Simulation summary

| Formula | Space group | System | Method | Result | measured |
|---|---|---|---|---|---|
| calcium gallium oxide Ca3Ga2O6 | P21/c | (100) facet | r2SCAN | ionisation energy 4.2 eV | - |
| Hg3Cd8WSe12 | P1 | - | r2SCAN+rVV10 | volume per atom 28 Å³ per atom | - |
| rubidium copper tin telluride Rb2Cu2SnTe4 | Fmm2 | - | HSE06 | calculated direct gap Eg^dir 0.96 eV; calculated Eg (with SOC) 0.77 eV | - |
| TaMg15Si16O48(010) slab | Cm | - | r2SCAN | surface energy σ 0.5 J m⁻² | - |
| InSiS3(0001) slab | P-31m | - | r2SCAN+rVV10 | ionisation energy 6.5 eV | - |
| stannous monofluorophosphate | P21/c | - | r2SCAN+rVV10 | volume per atom 14 Å³ per atom | volume = 14.88 Å³/atom (diffraction) |
| HfMnFe4 | F-43m | (331) surface | r2SCAN | surface energy σ 2.5 J m⁻² | - |
| Nb-Ga-Pb compound Nb7Ga24Pb | P4/mmm | - | r2SCAN | magnetic moment 0.0 μB/atom | - |
| Hf-Tc-Rh compound Hf2TcRh | P4/mmm | - | r2SCAN | E_form -0.8 eV atom⁻¹ | - |
| lead titanium molybdenum oxide Pb27Ti2MoO33 | P1 | - | r2SCAN+rVV10 | volume per atom 18 Å³ per atom | - |
| Sr4CaO5 | I4/m | - | r2SCAN | E_form -3.0 eV atom⁻¹ | - |
| CuAlTeS | I212121 | (110) surface | r2SCAN | surface energy σ 0.4 J m⁻² | - |